Calculated properties

Ti<sub>2</sub>Ge (I4/mmm) / PET-OMat-S (machine-learned potential) / volume per atom 16.3 Å3/atom
Pb<sub>3</sub>S<sub>2</sub>Se (Immm) / HSE06 / volume per atom 27.5 Å3/atom
Hf<sub>2</sub>SSe<sub>3</sub> (P2<sub>1</sub>/m) / MACE-MPA-0+D3(BJ) (machine-learned potential) / volume per atom 23.3 Å3/atom
Zr<sub>3</sub>Pd<sub>4</sub>P<sub>2</sub>As<sub>2</sub> (I-42m) / r²SCAN / volume per atom 19.7 Å3/atom
Al<sub>2</sub>AsSb (Fdd2) / HSE06 / volume per atom 25.9 Å3/atom
Li<sub>4</sub>SrBi<sub>2</sub> (R-3m) / PBEsol / volume per atom 23.8 Å3/atom
MgScNi (P4/mmm) / r²SCAN / volume per atom 17.6 Å3/atom
Ca<sub>2</sub>CdAg (P4/mmm) / HSE06 / volume per atom 27.5 Å3/atom
In<sub>2</sub>BiSe<sub>4</sub> (Imma) / PBEsol / volume per atom 29.1 Å3/atom
WTa<sub>6</sub> (C2/m) / PBEsol / volume per atom 17.3 Å3/atom
BaCaAs<sub>2</sub> (P-62m) / PET-OMat-S (machine-learned potential) / volume per atom 32.0 Å3/atom
Zr4Pt2NiPd (Pm) / SevenNet-l3i5 (machine-learned potential) / volume per atom 18.8 Å3/atom
Ti<sub>2</sub>F<sub>3</sub>I<sub>3</sub> (Amm2) / HSE06+D3 (remark: doubtful: it relaxed to a cell whose proportions differ from the given one's by over 8%) / volume per atom 29.6 Å3/atom
BaAgBi (P6<sub>3</sub>/mmc) / PBEsol / volume per atom 31.9 Å3/atom; vs measured: volume = 32.39 Å³/atom (diffraction)
Ti<sub>2</sub>VCN<sub>2</sub> (I4/mmm) / SevenNet-0 (machine-learned potential) / volume per atom 9.4 Å3/atom
Pd<sub>4</sub>NiPt (P1) / r²SCAN / volume per atom 14.6 Å3/atom
TaTi<sub>4</sub>WRu<sub>6</sub> (Imm2) / r²SCAN / volume per atom 14.7 Å3/atom
Cd<sub>2</sub>Zn<sub>2</sub>S<sub>3</sub>Se (P3m1) / MACE-MPA-0 (machine-learned potential) / volume per atom 24.1 Å3/atom
AgNCS (P2<sub>1</sub>/m) / r²SCAN+D3(BJ) / volume per atom 18.2 Å3/atom; vs measured: AgNCS (C2/c): volume = 17.71 Å³/atom (diffraction)
Pt<sub>3</sub>Ni (Pmmm) / PET-OMat-S (machine-learned potential) / volume per atom 14.5 Å3/atom
Pd<sub>2</sub>Te<sub>3</sub> (R-3m) / SevenNet-0 (machine-learned potential) / volume per atom 24.7 Å3/atom
Ir<sub>6</sub>SnGe<sub>2</sub>B<sub>6</sub> (Fmmm) / PBEsol / volume per atom 12.0 Å3/atom
Ti<sub>3</sub>Re<sub>8</sub>Al (P3m1) / PBEsol / volume per atom 15.8 Å3/atom
RuIrCo<sub>2</sub>Zn<sub>12</sub> (Fmm2) / r²SCAN / volume per atom 13.0 Å3/atom
Zr<sub>4</sub>Ru (P-1) / r²SCAN / volume per atom 20.7 Å3/atom
Sr3Ca5 (R-3m) / r²SCAN+SOC / volume per atom 47.8 Å3/atom
Y2Ni2O5 (P42/m) / PET-MAD-S 1.6 (machine-learned potential) / volume per atom 11.4 Å3/atom
Ti<sub>3</sub>NbS<sub>8</sub> (P-3m1) / r²SCAN+D3(BJ) / volume per atom 19.0 Å3/atom
Ru2NiAl3 (P4/mmm) / PBEsol / volume per atom 12.8 Å3/atom
HfNbC (Cm) / HSE06 / volume per atom 15.0 Å3/atom
MgEr<sub>2</sub> (I4/mmm) / PBEsol / volume per atom 28.8 Å3/atom
Ti<sub>5</sub>Ru<sub>3</sub> (P4/mmm) / PET-MAD-S 1.6 (machine-learned potential) / volume per atom 15.2 Å3/atom